Computed values

Task: estimate the TPSS result for O<sub>2</sub>Sn in Fd-3m.
Answer: V/N 30 Å³/atom
When O2Sn (P42/mnm) is measured, the volume is 11.91 Å³/atom (diffraction).

Q: What does DFT-PBEsol give for ordered In<sub>0.5</sub>GaAl<sub>0.5</sub>O<sub>3</sub> in Cm (+3% uniaxial strain along [010]) (remark: doubtful)?
A: The reciprocal of the direction-averaged inverse hole effective mass is 2.955 m_0.

Task: estimate the DFT-PBE result for CrNaSe<sub>2</sub> in R-3m.
Answer: ΔH<sub>f</sub> -0.8 eV per atom

Q: What does DFT (LDA) give for AuMn<sub>2</sub> in I4/mmm (remark: not the ground state; doubtful: it includes the strain energy of another functional's geometry)?
A: The ΔH<sub>f</sub> is 0.5 eV per atom.